γ-copper iodide (space group F4̄3m) / HSEsol / length of lattice vector a: 5.992 angstrom; vs experiment: a = 6.043 Å (sphalerite, 298 K)
NbBr₅ (niobium pentabromide) (space group P1̄) / HSE06+D3 / calculated electronic band gap: 2.44 eV; vs experiment: NbBr5 (phase not stated): band gap = 2.0 eV
pyrochlore Sn₂Ta₂O₇ / PBE+D3 / V/N: 13.8 Å^3/atom; vs experiment: volume = 13.04 Å³/atom (diffraction)
Pd(IO3)2 (space group Pbca) / rVV10 / E_form: -0.41 eV atom⁻¹